Band gap: theory against experiment

ThCr2Si2-type BaPd2As2 (I4/mmm): calculated: DFT-PBE 0.00 eV; DFT (LDA) 0.00 eV; DFT-HSE06 0.00 eV; DFT-PBEsol 0.00 eV; r²SCAN+rVV10 0.00 eV | expt.: 0 eV (a metal, no gap)
Li2CoW2O8 (P-1): calculated: r²SCAN+U 3.29 eV; DFT-PBE 0.50 eV; DFT-HSE06 4.04 eV; DFT-r2SCAN 1.59 eV | expt.: 2.96 eV (optical gap, powder); 2.69 eV (optical gap, powder, UV-visible spectroscopy)
Th7Pt3 (P63mc): calculated: DFT-r2SCAN 0.00 eV; r²SCAN+rVV10 0.00 eV | expt.: 0 eV (D10_2, a metal, no gap)
Rb2TeCl6 (Fm-3m): calculated: HSE06@PBE 3.07 eV; DFT-r2SCAN 2.77 eV; DFT-PBE 2.32 eV; DFT (LDA) 2.19 eV; AM05 2.28 eV | expt.: 2.38 eV (optical gap, 300 K, diffuse reflectance)
SrFe4As12 (Im-3): calculated: DFT-r2SCAN 0.00 eV | expt.: 0 eV (filled skutterudite, a metal, no gap)
Cs3Bi (Fm-3m): calculated: GW (G0W0 from PBEsol) 0.76 eV; DFT (LDA) 0.53 eV; GW (G0W0 from LDA) 0.90 eV; DFT-HSE06 0.96 eV; DFT-PBE 0.20 eV | expt.: 0.55 eV (β)
beta-Ag2Te (P21/c): calculated: DFT-PBEsol 0.00 eV; DFT-r2SCAN 0.00 eV; DFT-HSE06 0.00 eV; PBE0 0.53 eV; DFT (LDA) 0.00 eV | expt.: 0.1 eV (α, monoclinic)
Hf2Ni (I4/mcm): calculated: PBEsol+DMFT 0.00 eV; DFT-PBEsol 0.00 eV; DFT-PBE 0.00 eV; DFT (LDA) 0.00 eV; DFT-HSE06 0.00 eV | expt.: 0 eV (C16, a metal, no gap)